We ran PBE+D3(BJ) on SbVTe4 (space group Pmn21) and found that its lattice constant a is 3.606 Å, its lattice constant b is 6.430 Å, its lattice constant c is 13.51 Å, its density is 7.241 g/cm³, its mean distance to the nearest neighbour is 2.773 Å and its shortest distance from Te to its first shell of neighbours is 2.696 Å.
When B1 InN is calculated with r2SCAN meta-GGA, the lattice constant a is 4.662 Å, the density is 8.443 g/cm³ and the mean distance to the nearest neighbour is 2.331 Å. In the lab, InN (P63mc) shows a density of 6.81 g/cm³ (298 K).
We ran DFT (PBEsol) on TiNb3Al2C2 (space group #156) ((0001) biaxial strain, ε = +1.2%) and found that its lattice constant a is 3.106 Å, its lattice constant c is 13.72 Å, its density is 5.859 g/cm³, its mean distance to the nearest neighbour is 2.329 Å, its shortest distance from Nb to its first shell of neighbours is 2.165 Å and its longest distance from Nb to its first shell of neighbours is 2.185 Å.
We ran DFT (PBEsol) on WMoO6 (space group Pmm2) (+2% biaxial strain in the (010) plane) and found that its lattice constant a is 3.845 Å, its lattice constant b is 7.445 Å, its lattice constant c is 4.023 Å, its density is 5.418 g/cm³, its mean distance to the nearest neighbour is 1.824 Å and its shortest distance from Mo to its first shell of neighbours is 1.715 Å.
When Mo3ReS8 (space group #187) ((0001) biaxial strain, ε = -3%) is calculated with PBE+D3(BJ), the lattice constant a is 3.054 Å, the lattice constant c is 24.46 Å, the density is 6.141 g/cm³, the mean distance to the nearest neighbour is 2.387 Å, the shortest distance from Re to its first shell of neighbours is 2.404 Å and the longest distance from Re to its first shell of neighbours is 2.404 Å.
When MgZnSe2 (space group #156) is calculated with DFT-LDA, the lattice constant a is 4.041 Å, the lattice constant c is 6.653 Å, the density is 4.370 g/cm³ and the mean distance to the nearest neighbour is 2.449 Å.
We ran r²SCAN+D3(BJ) on orthorhombic SiSe2 (space group #72) ((100) biaxial strain, ε = +1%) and found that its lattice constant a is 5.907 Å, its lattice constant b is 9.768 Å, its lattice constant c is 5.897 Å, its density is 3.631 g/cm³, its mean distance to the nearest neighbour is 2.284 Å and its shortest distance from Si to its first shell of neighbours is 2.284 Å. In experiments on SiSe2 (Ibam), a = 6.003 Å (quoted from Pearson's Handbook, on the paper's own axes). In experiments on unstrained SiSe2 (Ibam), the density is 3.65 g/cm³.
We ran DFT (PBEsol) on Be2Zn3S3Se2 (space group #160) ((0001) biaxial strain, ε = -2.25%) and found that its lattice constant a is 3.636 Å, its lattice constant c is 46.57 Å, its density is 4.375 g/cm³, its mean distance to the nearest neighbour is 2.242 Å, its shortest distance from S to its first shell of neighbours is 2.188 Å and its longest distance from S to its first shell of neighbours is 2.311 Å.
We ran DFT-LDA on HfZrNi2Sn2 (space group #160) (uniaxial strain ε = +2% along [0001]) and found that its lattice constant a is 4.213 Å, its lattice constant c is 21.17 Å, its density is 9.561 g/cm³, its mean distance to the nearest neighbour is 2.590 Å, its shortest distance from Ni to its first shell of neighbours is 2.586 Å and its longest distance from Ni to its first shell of neighbours is 2.653 Å.
When CaYAl8 (space group #65) (uniaxial strain ε = +2.4% along [010]) is calculated with DFT (PBE), the lattice constant a is 5.935 Å, the lattice constant b is 11.72 Å, the lattice constant c is 5.914 Å, the density is 2.785 g/cm³, the mean distance to the nearest neighbour is 2.731 Å and the shortest distance from Y to its first shell of neighbours is 3.218 Å.
We ran r²SCAN+rVV10 on Sn2WMoSe8 (space group #44) (uniaxial strain ε = -1.2% along [001]) and found that its lattice constant a is 3.545 Å, its lattice constant b is 25.79 Å, its lattice constant c is 6.052 Å, its density is 6.897 g/cm³, its mean distance to the nearest neighbour is 2.625 Å and its shortest distance from Mo to its first shell of neighbours is 2.588 Å.
We ran DFT (PBE) on Sc3In2N5 (space group #139) ((001) biaxial strain, ε = +1%) and found that its lattice constant a is 3.277 Å, its lattice constant c is 22.85 Å, its density is 5.883 g/cm³, its mean distance to the nearest neighbour is 2.248 Å, its shortest distance from N to its first shell of neighbours is 2.187 Å and its longest distance from N to its first shell of neighbours is 2.361 Å.
We ran DFT (PBEsol) on InAuO (space group #67) and found that its lattice constant a is 6.197 Å, its lattice constant b is 8.470 Å, its lattice constant c is 4.510 Å, its density is 9.198 g/cm³ and its mean distance to the nearest neighbour is 2.118 Å.
We ran PBE+U on KVF6 (space group #132) and found that its lattice constant a is 5.196 Å and its lattice constant c is 9.932 Å.
We ran DFT (PBE) on HfS2 (space group #137) and found that its lattice constant a is 4.374 Å, its lattice constant c is 6.412 Å, its density is 6.569 g/cm³, its mean distance to the nearest neighbour is 2.528 Å and its shortest distance from Hf to another atom is 2.528 Å. Experiment gives HfS2 (P-3m1) a density of 6.03 g/cm³.
When LaCo3Pb2 (space group P6/mmm) (at 3 GPa) is calculated with DFT (PBEsol), the lattice constant a is 5.633 Å, the lattice constant c is 3.958 Å, the density is 11.15 g/cm³, the mean distance to the nearest neighbour is 2.677 Å and the mean distance from the Co site to its 8 nearest neighbours is 2.689 Å.
We ran DFT (PBEsol) on In2AlSb3 (space group #8) and found that its lattice constant a is 14.99 Å, its lattice constant b is 4.530 Å, its lattice constant c is 12.78 Å, its density is 5.260 g/cm³ and its mean distance to the nearest neighbour is 2.720 Å.
When Cu2Sb-type MnAlGe (space group P4/nmm) is calculated with DFT (PBEsol), the lattice constant a is 3.860 Å, the lattice constant c is 5.830 Å, the density is 5.908 g/cm³ and the mean distance to the nearest neighbour is 2.512 Å. When it is measured, a = 3.914, c = 5.933 Å (Cu2Sb type) and the density is 5.65 g/cm³ (tetragonal).
We ran r2SCAN meta-GGA on CuPt-ordered Ga2AsSb (uniaxial strain ε = +3% along [0001]) and found that its lattice constant a is 4.157 Å, its lattice constant c is 21.10 Å, its density is 5.302 g/cm³, its mean distance to the nearest neighbour is 2.533 Å, its shortest distance from As to its first shell of neighbours is 2.496 Å and its longest distance from As to its first shell of neighbours is 2.534 Å.
When Ti4IrNi3Si4 (space group #6) is calculated with r2SCAN meta-GGA, the lattice constant a is 6.179 Å, the lattice constant b is 3.674 Å, the lattice constant c is 7.060 Å, the density is 6.963 g/cm³, the mean distance to the nearest neighbour is 2.405 Å and the β of the conventional cell is 90.14 °.
We ran DFT (PBE) on SmFe2Al3 (space group #57) and found that its lattice constant a is 12.59 Å, its lattice constant b is 6.094 Å and its lattice constant c is 5.257 Å.
We ran DFT (PBE) on NiSi3P4 (space group #121) (under 4 GPa) and found that its lattice constant a is 5.144 Å, its lattice constant c is 10.32 Å, its density is 3.247 g/cm³, its mean distance to the nearest neighbour is 2.188 Å, its shortest distance from Ni to its first shell of neighbours is 2.145 Å and its longest distance from Ni to its first shell of neighbours is 2.145 Å. As measured, NiSi3P4 (I-42m) at ambient pressure has a = 5.16, c = 10.35 Å.
When GeSiO4 (space group #44) is calculated with DFT (PBEsol), the lattice constant a is 5.426 Å, the lattice constant b is 8.900 Å, the lattice constant c is 9.377 Å and the density is 2.416 g/cm³.
When BiCrTiO5 (space group #12) is calculated with PBE+U, the lattice constant a is 12.11 Å, the lattice constant b is 6.876 Å, the lattice constant c is 5.967 Å and the β of the conventional cell is 101.2 °.